DFT results

MnAl<sub>2</sub>Ge (manganese aluminum germanide) (P6<sub>3</sub>/mmc) was studied in GGA-PBEsol, where its formation energy equals -0.2 eV atom⁻¹.
IrGe (P63/mmc) was studied in PET-OMat-S (machine-learned potential), where its formation energy equals -0.3 eV atom⁻¹. Experimentally, IrGe (Pnma) has a formation enthalpy of -66.2 kJ/mol, or -0.343 eV per atom (by direct synthesis calorimetry).
Within GGA-PBEsol, Sc2BiSb (P3m1) (4 + 4 superlattice) is found to have a formation energy of -0.9 eV atom⁻¹.
γ-TiAl (P4/mmm) was studied in HSE, where its formation energy equals -0.5 eV atom⁻¹. In experiments on it, the formation enthalpy is -72.7 kJ/mol.
V<sub>6</sub>GaNi intermetallic (Pm-3) ((1+1) SL) was studied in PET-OMat-S (machine-learned potential), where its formation energy equals -0.2 eV atom⁻¹.
Within GGA-PBEsol, Ta<sub>6</sub>RhSb (tantalum rhodium antimonide) (Pm-3) ((1+1) SL) is found to have a formation energy of -0.2 eV atom⁻¹.
MoSe<sub>2</sub>F (R-3m) was studied in GGA-PBEsol (remark: doubtful: the cell's symmetry or starting geometry may have kept it from a lower structure), where its formation energy equals -0.6 eV atom⁻¹.
Sr<sub>2</sub>AgMg intermetallic (P2<sub>1</sub>/m) was studied in r²SCAN, where its formation energy equals -0.1 eV atom⁻¹.
Within PET-OMat-S (machine-learned potential), Sc<sub>8</sub>FeRuCo<sub>2</sub> intermetallic (P2<sub>1</sub>2<sub>1</sub>2) ((2+2) SL) is found to have a formation energy of -0.3 eV atom⁻¹.
Within GGA-PBEsol, Co<sub>4</sub>ZrTiSi<sub>4</sub> (cobalt zirconium titanium silicide) (P4/mmm) ((1+1) SL) is found to have a formation energy of -0.8 eV atom⁻¹.
LaAlY2Ag4 (P4/mmm) (1 + 1 superlattice) was studied in PET-OMat-S (machine-learned potential), where its formation energy equals -0.2 eV atom⁻¹.
Mg<sub>2</sub>TiGeO<sub>6</sub> (Amm2) ((2+2) SL) was studied in HSE, where its formation energy equals -2.6 eV atom⁻¹.
Zr2Cu2SiGeP2 (P21/m) (2 + 2 superlattice) was studied in r²SCAN, where its formation energy equals -0.8 eV atom⁻¹.
TiVN<sub>2</sub> (titanium vanadium nitride) (R-3m) ((4+4) SL) was studied in r²SCAN, where its formation energy equals -1.6 eV atom⁻¹.
Within MACE-MPA-0 (machine-learned potential), ScTlCu<sub>2</sub>O<sub>4</sub> (scandium thallium copper oxide) (P-6m2) ((2+2) SL) is found to have a formation energy of -1.6 eV atom⁻¹.
Within HSE, HfNb<sub>2</sub>N (hafnium niobium nitride) (P4/nmm) is found to have a formation energy of -0.9 eV atom⁻¹.
Sr2Pd2Ga (Fdd2) was studied in GAM (remark: doubtful: it includes the strain energy of another functional's geometry), where its formation energy equals -0.4 eV atom⁻¹.
Within MACE-MPA-0 (machine-learned potential), V6GaIr (Pm-3) (1 + 1 superlattice) is found to have a formation energy of -0.4 eV atom⁻¹.
MgZnSbN<sub>3</sub> (Cm) ((1+1) SL) was studied in PET-OMat-S (machine-learned potential), where its formation energy equals -0.2 eV atom⁻¹.
Nb<sub>2</sub>Cu intermetallic (I4/mcm) was studied in SevenNet-l3i5 (machine-learned potential), where its formation energy equals 0.1 eV atom⁻¹.
Within MS-PBEl, Nb<sub>4</sub>FeCu intermetallic (P4/mbm) ((2+2) SL) (remark: doubtful: it includes the strain energy of another functional's geometry) is found to have a formation energy of 0.0 eV atom⁻¹.
LuScSe<sub>2</sub> (lutetium scandium selenide) (P-6m2) ((2+2) SL) was studied in GGA-PBEsol, where its formation energy equals -1.7 eV atom⁻¹.
Within GGA-PBEsol, TaMoRh<sub>2</sub> intermetallic (P4/mmm) ((4+4) SL) is found to have a formation energy of -0.3 eV atom⁻¹.
Within GGA-PBEsol, HfFeZn2Ag2 (Imm2) (1 + 1 superlattice) is found to have a formation energy of 0.1 eV atom⁻¹.
Within GGA-PBEsol, Zr<sub>2</sub>Cu<sub>2</sub>SnSiP<sub>2</sub> (P-4m2) is found to have a formation energy of -0.7 eV atom⁻¹.
VPdPt<sub>4</sub> intermetallic (C2/m) was studied in MACE-MPA-0 (machine-learned potential), where its formation energy equals -0.3 eV atom⁻¹.
Ag<sub>2</sub>AlGaS<sub>4</sub> (silver aluminum gallium sulfide) (P3m1) ((3+3) SL) was studied in r²SCAN, where its formation energy equals -0.7 eV atom⁻¹.
Within PET-MAD-S 1.6 (machine-learned potential), HfLi<sub>2</sub>AgAuHg (Pc) ((2+2) SL) is found to have a formation energy of -0.2 eV atom⁻¹.
ScCoB<sub>2</sub> (scandium cobalt boride) (Amm2) was studied in MACE-MPA-0 (machine-learned potential), where its formation energy equals -0.3 eV atom⁻¹.
HfTiIr2 (P4/mmm) (1 + 1 superlattice) was studied in RPA@r2SCAN, where its formation energy equals -0.9 eV atom⁻¹.
In<sub>3</sub>Ga<sub>3</sub>As<sub>2</sub>Sb<sub>4</sub> (C222) ((1+1) SL) was studied in HSE, where its formation energy equals 0.0 eV atom⁻¹.
Within HSE, CsRhS<sub>2</sub> (cesium rhodium sulfide) (R-3m) is found to have a formation energy of -0.9 eV atom⁻¹.